DFT results

LiNaO (P4/nmm), -0.8% biaxial strain in the (001) plane / WC / E_strain 0.519 meV per atom / mean in-plane normal stress in the tension-positive convention -0.954 GPa
In3GaN4 (Pm), +0.75% biaxial strain in the (001) plane / PBE / lattice constant a 5.701 Å / unit cell dimension b 3.510 Å / lattice constant c 6.029 Å / ρ 6.473 g/cm³ / average nearest-neighbour interatomic distance 2.081 Å / shortest N–neighbor distance in the first coordination shell 1.981 Å
cubic GaAl3N4 (P-43m, #215) / GW (G0W0 from PBE) / theoretical bandgap 4.75 eV [observed: Al0.75Ga0.25N (alloy, wurtzite, P63mc): band gap = 5.25 eV (film, 300 K, deep-UV photoluminescence)]
GeAs2S2Te2 (I-4m2) / PBEsol / density of electronic states g(E) within roughly 0.2 eV on either side of the Fermi level 0.351 states/eV per atom
trigonal GeBi3SbS7 (P3m1, #156), (0001) biaxial strain, ε = -2% / rev-vdW-DF2 / lattice constant a 3.894 Å / lattice constant c 22.07 Å / ρ 5.991 g/cm³ / average nearest-neighbour interatomic distance 2.730 Å / shortest Sb–neighbor distance in the first coordination shell 2.671 Å / first-shell Sb bond distance (max.) 2.901 Å
CuSnO2 (I4mm) / MACE-MPA-0 (machine-learned potential) / formation energy -1.03 eV per atom
MgCdHF3 (Cmcm) / AM05 / theoretical minimum direct band gap 4.534 eV
monoclinic KSbSe2 (P2/c, #13), uniaxial [001] strain of +4.5% / HSE06@PBE / theoretical bandgap 1.85 eV
hexagonal InGa3 (P63/mmc, #194) / PBE / lattice constant a 6.106 Å / lattice constant c 5.254 Å / ρ 6.342 g/cm³ / average nearest-neighbour interatomic distance 3.003 Å
tetragonal HfTiO4 (P-4m2, #115) / GW (G0W0 from PBE) / theoretical minimum direct band gap 3.961 eV
rhombohedral HgSnAsBi (R3m, #160), in the HgGeAsBi lattice / LDA / density of electronic states g(E) within roughly 0.2 eV on either side of the Fermi level 0.401 states/eV per atom / ⟨vF⟩ 4.966 10⁵ m/s
monoclinic Ti6CN5 (P2/m, #10), (001) biaxial strain, ε = +2.4% / GFN1-xTB (tight binding) / cell volume per atom 9.6 Å3/atom